## Pb8Ti8O23 in Pm
r²SCAN results
net magnetic moment: 0.0 μB per atom

## KGaTe<sub>2</sub> in I-42d
r2SCAN+rVV10, harmonic results
lowest phonon among the waves that double the cell (negative if imaginary) by r2SCAN: -25 cm⁻¹
highest phonon at Γ without the LO shift by r2SCAN: 217 cm⁻¹
lowest optical phonon at Γ (negative if imaginary) by r2SCAN: 35 cm⁻¹
top of the phonon spectrum by r2SCAN: 237 cm⁻¹
most imaginary phonon (negative, or 0 if there is none) by r2SCAN: -25 cm⁻¹

## LaTaO4 in Cmc21
r2SCAN, harmonic results
lowest optical phonon at Γ (negative if imaginary) by r2SCAN: 54 cm⁻¹
highest phonon at Γ without the LO shift by r2SCAN: 828 cm⁻¹
lowest phonon among the waves that double the cell (negative if imaginary) by r2SCAN: -23 cm⁻¹
most imaginary phonon (negative, or 0 if there is none) by r2SCAN: -23 cm⁻¹
top of the phonon spectrum by r2SCAN: 901 cm⁻¹
experiment: LaTaO4 (P21/c): highest zone-centre phonon = 832 cm⁻¹ (polycrystal, 97.5% dense, infrared reflectivity fit)

## P<sub>2</sub>Te<sub>2</sub>O<sub>9</sub> in Cc
r²SCAN results
electronic permittivity by r2SCAN: 3.65

## Mn<sub>5</sub>Sn<sub>7</sub> in I4mm, (211) facet
r²SCAN results
surface energy: 0.7 J/m²

## GeAsSe in C2/m
rev-vdW-DF2 results
net magnetic moment: 0.0 μB per atom

## K<sub>2</sub>CdIn<sub>7</sub> in P-4m2
r²SCAN results
bulk modulus: 31 GPa

## Cd<sub>3</sub>Te<sub>2</sub>S in P3m1
AMSET without the carriers' screening of phonons (r2SCAN's bands fitted to HSE06's, with spin-orbit coupling) results
share of polar phonons in the pure crystal's scattering of electrons at 600 K: 97 %
ratio of the best axis's peak power factor with electrons at 600 K by AMSET to the worst axis's at that doping: 1.1
peak power factor with electrons at 600 K by AMSET along the best axis: 3.9 μW/(cm K²)
conductivity with 10¹⁹ electrons per cm³ at 600 K by AMSET: 162 S/cm
mobility with 10¹⁹ electrons per cm³ at 600 K by AMSET: 101 cm²/(V s)